| Compound | Symmetry | System | Method | Volume [Å3/atom] | expt. |
|---|---|---|---|---|---|
| rutile ruthenium dioxide | - | +3% equibiaxial strain in (110) | DFT-PBEsol | 10.8 | unstrained RuO2 (P42/mnm): volume 10.45 Å³/atom (diffraction) |
| Cu3 Sc1 | P6₃/mmc, #194 | - | DFT-HSE06 | 14.7 | - |
| Ag1 As2 In3 Se2 | P4̄m2, #115 | - | DFT (LDA) | 26.8 | - |
| NiAs-type IrSn | P6₃/mmc, #194 | +1% equibiaxial strain in (112̄0) | MACE-MPA-0 (machine-learned potential) | 20.1 | unstrained IrSn (P63/mmc): volume 19.05 Å³/atom (diffraction) |